| formula | space group | case | theory | remark | result | observed |
|---|---|---|---|---|---|---|
| Sc3TiO6 | P-62m | on the lattice of Y3TiO6 | r2SCAN | - | density of states within about 0.2 eV of the Fermi level 0.608 states/eV per atom; spin polarisation near the Fermi level 52.90 %; largest spin moment on one atom 0.423 μB | - |
| titanium tantalum vanadium carbide (Ti4Ta3VC8) | C2/m, No. 12 | uniaxial strain ε = +2.4% along [001] | rVV10 | doubtful: the average over energy may be far from the value at the Fermi level itself, and can even change the other way | density of states within about 0.4 eV of the Fermi level 0.358 states/eV per atom | - |
| platinum molybdenum selenide (PtMoSe4) | P2/m, No. 10 | - | vdW-DF2 | - | calculated band gap 0.0 eV | - |
| lanthanum copper sulfide (LaCuS2) | P21/c, No. 14 | at 16 gigapascals | PBEsol | - | mean electron effective mass 0.38 electron masses | - |
| FePtPd2Ni4 intermetallic | Pmm2, No. 25 | - | EAM (force field) | - | volume 12 Å³ per atom | - |
| antifluorite K2O | Fm-3m | -1.6% uniaxial strain along [111] | PBEsol | - | volume 21 Å³ per atom | unstrained K2O (Fm-3m): volume 22.22 Å³/atom (diffraction) |
| TiSc2SiO7 | Cm, No. 8 | - | SevenNet-l3i5 (machine-learned potential) | - | formation energy -3.2 eV per atom | - |
| TiTaW2 intermetallic | P4/mmm, No. 123 | - | PBEsol | - | elastic Debye temperature 277.8 K | - |
| zirconium molybdenum iron germanide (ZrMo3Fe3Ge6) | Cmm2, No. 35 | - | PET-OMat-S (machine-learned potential) | not the ground state | volume 16 Å³ per atom | - |
| CuO | P42/mmc | +4.5% biaxial strain in the (100) plane, other dimensions held | PBE+D2 | - | density of states within about 0.2 eV of the Fermi level 0.577 states/eV per atom; mean Fermi velocity 2.860 10⁵ m/s | - |
| Ru2NiAl3 intermetallic | Cmmm, No. 65 | +1.5% (001) biaxial strain, out-of-plane dimension fixed | SevenNet-l3i5 (machine-learned potential) | - | energy relative to the unstrained cell 8.280 meV/atom; mean in-plane stress, positive in tension 6.434 GPa | - |
| MoWGeSi3 | Cm, No. 8 | uniaxial strain ε = +4.5% along [100] | PBEsol | - | longest distance from Ge to its first shell of neighbours 2.732 Å; mean transverse strain -0.726 % | - |
| CaSrC2O6 | Pmc21, No. 26 | - | HSE06@PBE | - | calculated smallest direct gap 6.926 eV | - |
| ZrSnSSe3 | P3m1, No. 156 | - | PBE0 | - | calculated smallest direct gap 2.311 eV | - |
| Cd2AsBr | R3m, No. 160 | - | PBE+D3(BJ) | - | density 5.112 g/cm³; mean distance to the nearest neighbour 2.643 Å; lattice constant a 4.477 Å; lattice constant c 21.31 Å; mean distance from the Br site to its 3 nearest neighbours 2.889 Å | - |
| LaFeO3 | Pm-3m | - | SevenNet-0 (machine-learned potential) | - | volume 12 Å³ per atom | LaFeO3 (Pnma): volume 12.14 Å³/atom (275 K, diffraction) |
| Hf2NbCN2 | Immm | - | PET-MAD-S 1.6 (machine-learned potential) | - | lowest optical phonon at the zone centre (negative if imaginary) 123.6 cm⁻¹ | - |
| lead bromide (PbBr2) | - | 2D sheet | HSEsol | - | electron affinity 4.2 eV | - |
| hafnium cobalt silicide (HfCoSi) | F-43m, No. 216 | - | PBEsol | - | elastic constant C12 116.5 GPa; elastic constant C44 37.94 GPa; largest spin moment on one atom 0.418 μB; Poisson's ratio (Hill average) 0.364; longitudinal speed of sound in a polycrystal 4.965 km/s; transverse speed of sound in a polycrystal 2.299 km/s | - |
| Ga2PAs | P3m1, No. 156 | - | PBEsol | - | mean electron effective mass 0.15 electron masses | - |
| CoNi2Cu2 intermetallic | I4/mmm, No. 139 | - | WC | - | density of states within about 0.2 eV of the Fermi level 1.338 states/eV per atom; spin polarisation near the Fermi level -73.61 %; largest spin moment on one atom 1.694 μB | - |
| gallium sulfide (GaS) | - | 2D sheet | LAK | - | ionization potential 6.5 eV | - |
| In2B2SbAs2P | Pmm2, No. 25 | - | PET-OMat-S (machine-learned potential) | without LO-TO splitting | highest zone-center phonon frequency 538 cm⁻¹ | - |
| wurtzite GaSb | - | - | PBEsol | - | bulk modulus 51 GPa | GaSb (F-43m): bulk modulus 56.4 GPa (single crystal, 298 K, from single-crystal elastic constants) |
| MnCo3 intermetallic | C2/m, No. 12 | - | MEAM (force field) | - | lowest optical phonon at the zone centre (negative if imaginary) 132.4 cm⁻¹ | - |
| yttrium indium aluminum nitride (YIn2Al2N5) | Cm, No. 8 | uniaxial strain ε = -1% along [010] | PBE | - | lattice constant a 11.41 Å; lattice constant b 3.364 Å; lattice constant c 8.433 Å; density 5.265 g/cm³; mean distance to the nearest neighbour 1.997 Å; shortest distance from Al to its first shell of neighbours 1.897 Å | - |
| titanium tungsten oxide (TiWO5) | Pmn21, No. 31 | - | SevenNet-l3i5 (machine-learned potential) | - | volume 14 Å³ per atom | - |
| LaZrGa2Pb2 intermetallic | Amm2, No. 38 | - | PET-OMat-S (machine-learned potential) | - | bulk modulus 53 GPa | - |
| PdAuZn2Ge2 | R3m | - | PBEsol | - | formation energy -0.2 eV per atom | - |
| copper selenide (CuSe) | P63/mmc, No. 194 | starting from the NiAs-type structure | PBE+D3(BJ) | - | volume 16 Å³ per atom | - |
| zinc-blende ZnS | F-43m | at 3 GPa | PBEsol | - | calculated band gap 2.2 eV | ZnS (zincblende, F-43m) at ambient pressure: band gap 3.7 eV (300 K) |
| Ga2TeSe | P-3m1 | -2.4% uniaxial strain along [0001] | r2SCAN+D4 | - | volume 27 Å³ per atom | - |